First-principles data

| Crystal | Space group | System | measured | Method | Atomic volume [Å³/atom] |
|---|---|---|---|---|---|
| ordered Ta<sub>0.5</sub>Nb<sub>0.5</sub>N | Pmm2, orthorhombic | - | - | DFT (PBEsol) | 10.6 |
| GaAs | - | under 4 GPa | GaAs (F-43m) at ambient pressure: volume 22.59 Å³/atom (diffraction) | Tersoff (force field) | 21.5 |
| In<sub>2</sub>GaN<sub>3</sub> | P-3m1, trigonal | - | - | r2SCAN meta-GGA | 11.6 |
| WC-type NbN | P-6m2, hexagonal | -1% uniaxial deformation along [11-20] | unstrained NbN (P-6m2): volume 10.44 Å³/atom (diffraction) | DFT-LDA | 10.4 |
| BaCdF<sub>4</sub> | P4/mmm, tetragonal | - | - | DFT (PBEsol) | 16.0 |
| NaCl | - | - | volume 22.43 Å³/atom (diffraction) | DFT (PBEsol) | 21.8 |
| rock-salt NaF | Fm-3m | -3% uniaxial strain along [110] | unstrained NaF (Fm-3m): volume 12.44 Å³/atom (303 K, diffraction) | DFT (PBE) | 12.8 |
| ordered Cd<sub>0.5</sub>Zn<sub>0.5</sub>Se | P-4m2, tetragonal | - | - | DFT (PBEsol) | 25.2 |